Formula, Symmetry, System, Method, Remark, Result, measured
Sr-Au compound SrAu5, P6/mmm, -, LDA, -, lowest zone-center optical phonon frequency (negative if imaginary) 39.31 cm^-1, -
La-Pt-In compound LaPtIn3, I4mm, ε_biax = -2% in the (001) plane, GGA-PBEsol, -, average DOS within approximately ±0.2 eV of the Fermi level 0.450 states/eV per atom, -
Mg4ZnCdO6, C2/m, -, GGA-PBEsol, -, conduction-band effective mass 0.28 m₀, -
Ag2MgS4Si, I-4, -, LDA, -, formation energy -0.74 eV atom⁻¹, -
lanthanum niobium oxide LaNbO4, I4_1/a, -, HSE06, -, theoretical band gap 5.77 eV, "LaNbO4 (monoclinic fergusonite, C2/c): band gap = 4.35 eV (powder, UV-vis diffuse reflectance)"
Fe-Co-Pt-Ni compound Fe2CoPtNi2, P4mm, ε_biax = -1.6% in the (110) plane, HSE06, doubtful: it relaxed to a cell whose proportions differ from the given one's by over 8%, average DOS within approximately ±0.2 eV of the Fermi level 0.312 states/eV per atom; spin polarisation near the Fermi level -30.97 %; maximum spin magnetic moment on a single atom 3.448 Bohr magnetons; ⟨σ∥⟩ (tension positive) -0.078 GPa, -
magnesium tin selenide MgSnSe2, P3m1, -, SCAN, -, formation energy -0.85 eV atom⁻¹, -
Ni-Cu-Al compound NiCu2Al, P4/mmm, -, GGA-PBEsol, -, C13 139.2 GPa; C33 225.9 GPa; C44 100.1 GPa; direction-averaged Drude plasma frequency 6.476 eV; unscreened plasma energy in the basal plane 6.929 eV; Drude plasma energy ħω_p along the c axis 5.459 eV, -